Computed values

HSE06 gives α′-Ag₃In (Pm3̄m, #221) (uniaxial [111] strain of +1%) (remark: doubtful: the k-mesh, or the interpolation on it, may be too coarse) a lowest ω_opt(Γ) (< 0 if imaginary) of 89.20 cm⁻¹.
r²SCAN predicts that CdIn₅ (P4/mmm, #123) has a density of 7.449 g/cc, an average nearest-neighbor distance ⟨dNN⟩ of 3.255 Å, a lattice parameter along the a axis of 3.368 Å, a c-axis lattice parameter of 13.49 Å and a ⟨dNN⟩ (Cd site, 12-fold coordination) of 3.255 Å.
PBEsol predicts that TaTi₄VC₃ (P3m1, #156) (remark: without LO-TO splitting) has a highest optical phonon frequency at Γ of 664 cm⁻¹.
PET-MAD-S 1.6 (machine-learned potential) predicts that Ga₂AlP₂Sb (P3m1, #156) has an elastic stiffness c44 of 36.34 GPa, a Hill-averaged Poisson ratio of 0.254, an empirically estimated Vickers hardness of 5.958 GPa, a polycrystalline longitudinal sound velocity of 5.333 km/s, a polycrystalline transverse sound velocity of 3.062 km/s and a Debye temperature ΘD from the average sound velocity of 355.9 K.
r²SCAN predicts that FrOsF₆ (R3̄, #148) has a mean atomic volume of 18.7 Å3/atom.
PET-OMAD-S (machine-learned potential) predicts that ZnGa₃Ge₄ (Imm2, #44) (remark: doubtful: it relaxed to a cell whose proportions differ from the given one's by over 8%) has a mean atomic volume of 18.0 Å3/atom.
MS2 gives CaAgZnSi₂ (I4̄m2, #119) (biaxially strained by +3% in the (001) plane, cell otherwise fixed) a density of states N(E) averaged over approximately EF ± 0.2 eV of 0.214 states/eV per atom.
r²SCAN gives Ti₃TaNb₂W₃Al₃ (Imm2, #44) a density of 9.647 g/cc, an average nearest-neighbor distance ⟨dNN⟩ of 2.769 Å, a lattice parameter along the a axis of 4.525 Å, a b of 13.57 Å, a c-axis lattice parameter of 6.404 Å and an average distance from Nb to its 8 nearest neighbors of 2.772 Å.
LDA predicts that La₂Bi₂O₄SeS (Pm, #6) has a ΔHf of -2.10 eV/atom.
PET-OMat-S+D3(BJ) (machine-learned potential) gives AgHg2AlSe3S (Cm) a mean atomic volume of 25.8 Å3/atom.
PBEsol gives fluorite-type SnO2 (Fm-3m) a ΔHf of -1.51 eV/atom. As measured, SnO2 (tetragonal, P42/mnm) has a formation enthalpy of -581 kJ/mol (293 K).
r²SCAN gives BeZn₃O₄ (I4̄2m, #121) (remark: without LO-TO splitting) a highest optical phonon frequency at Γ of 673 cm⁻¹.
OFR2 gives Cs₂AgRhH₆ (P3̄m1, #164) a mean atomic volume of 17.3 Å3/atom.
PET-OMAD-S (machine-learned potential) predicts that Mg₃Ir₂RhSn₃ (P6̄2m, #189) has a lowest ω_opt(Γ) (< 0 if imaginary) of 84.37 cm⁻¹.
HSEsol gives FeMn4Ge3 (P4/mmm) a net magnetic moment μ of 2.35 Bohr magnetons per atom. Experimentally, Mn0.8Fe0.2Ge0.6 (alloy, P63/mcm) has a saturation moment per atom of 1.469 μB (saturation moment per metal atom).
LDA gives ZrPd2O6 (P-31m) (+1% uniaxial strain along [1-100]) a calculated bandgap energy of 1.11 eV.
PBEsol predicts that Ca3Pb6BiSb2 (C2/m) has a B0 of 47 GPa.
HSE06 predicts that LiSbTe2 (P4mm) (remark: doubtful: the gap is so narrow that the bands may be crossed or inverted) has a calculated lowest direct band-gap energy E_dir of 0.145 eV.
HSE06 predicts that cadmium oxide (CdO) (Fm3̄m, #225) (+1.2% (001) biaxial strain) has a lowest ω_opt(Γ) (< 0 if imaginary) of 214.5 cm⁻¹.
r²SCAN gives Ba₂C₂Te (C2/m, #12) a directionally averaged hole effective mass (harmonic mean) of 0.755 m0.
HSE06 gives Rh₂CuGa (Fm3̄m, #225) (remark: without LO-TO splitting) a highest optical phonon frequency at Γ of 236 cm⁻¹.
PBEsol+SOC predicts that Y2Mn2FeCoGe4 (C222) has a density of states N(E) averaged over approximately EF ± 0.4 eV of 0.723 states/eV per atom and a maximum absolute site-resolved orbital moment m_orb of 0.030 μB.
PBEsol predicts that ZnAl₂SnN₄ (I4̄, #82) has an elastic stiffness c13 of 139.8 GPa, an elastic stiffness c33 of 239.9 GPa, an elastic stiffness c44 of 134.4 GPa, a Hill-averaged Poisson ratio of 0.278, a polycrystalline longitudinal sound velocity of 7.578 km/s and a polycrystalline transverse sound velocity of 4.205 km/s.
r²SCAN gives Sr₂Mg₃O₅ (Immm, #71) (uniaxial [001] strain of -0.8%) (remark: without LO-TO splitting) a highest optical phonon frequency at Γ of 624 cm⁻¹.
PBEsol predicts that GdNi₄Sn (Cmmm, #65) has a lowest ω_opt(Γ) (< 0 if imaginary) of 83.52 cm⁻¹.
HSE06 predicts that In₅P₂As₂Sb (Imm2, #44) has a calculated bandgap energy of 0.33 eV.
HSE06 predicts that Ge₄SnSSe₄ (R3m, #160) has a calculated bandgap energy of 0.58 eV.
PBEsol predicts that HgZn₅S₃Te₃ (P3m1, #156) has a lowest ω_opt(Γ) (< 0 if imaginary) of 15.38 cm⁻¹.
SevenNet-l3i5+D3(BJ) (machine-learned potential) predicts that Sc₂Cu₂S₂TeSe (Cm, #8) has a polycrystalline transverse sound velocity of 2.232 km/s and a Debye temperature ΘD from the average sound velocity of 274.6 K.
PBEsol+DMFT predicts that TiZrCrRu (P4mm, #99) has a largest local d moment surviving at long times in the paramagnet of 1.647 μB, a largest unscreened (instantaneous) d-shell local moment of 2.574 μB and a quasiparticle mass enhancement factor m*/mb of 2.275.
LDA gives Ta₄GeSi (I422, #97) a density of states N(E) averaged over approximately EF ± 0.2 eV of 0.573 states/eV per atom.
LDA gives SrCdSSe (R3m, #160) (remark: doubtful: it includes the strain energy of another functional's geometry) a ΔHf of -1.32 eV/atom.